Computed values

LDA predicts that a (1 1 0)-oriented surface of CsBrF (I4/mmm, tetragonal) (12.1 Å film) has an E_vac − E_CBM of 3.36 eV.
PBEsol gives C incorporated on the N sublattice (C(N)) (next to 2 Al and 4 Ga) in Al2GaN3 (I4/mmm, tetragonal) (1 in 15) (remark: doubtful: the moment doesn't fit the electron count, so bands are partly filled on this k-mesh) a calculated maximum bandgap in the neighbourhood of the Fermi energy of 1.953 eV and a calculated energy gap between occupied and unoccupied states of 0.000 eV. Experiment gives Al2GaN3 (alloy, P63mc) a band gap of 4.87 eV (film, optical transmittance and reflectance).
PBEsol gives Cs2SnGeBr6 (P4/mmm, tetragonal) an atomic volume of 35.6 Å^3/atom.
r2SCAN+rVV10 gives a (1 1 0)-oriented surface of TiTaSi4 (F222, orthorhombic) (8.3 Å film) a WF of 4.27 eV.
PET-OMat-S (machine-learned potential) predicts that a (1 1 0)-oriented surface of B1 CrN (7.2 Å film) (remark: not the ground state) has a surface energy γ of 1.63 J/m².
PBE gives a two-dimensional crystal of BiSb5Se6Te3 an average nearest-neighbor distance of 2.891 angstrom, an out-of-plane distance between the outermost atoms of 7.196 angstrom, an a of 7.215 angstrom, a mean nearest-neighbour (NN) distance of bismuth for a coordination number of 6 of 3.072 angstrom and a mean nearest-neighbour (NN) distance of antimony for a coordination number of 6 of 2.999 angstrom.
PBE+D3(BJ) predicts that a two-dimensional crystal of ordered InSe0.5S0.5 (P3m1, trigonal) (1 layer) has a cleaving energy of 0.30 J/m².
SevenNet-0 (machine-learned potential) predicts that a (0 1 0)-oriented surface of In2AlAs2Sb (Imm2, orthorhombic) (6.5 Å film) has a surface energy γ of 0.42 J/m².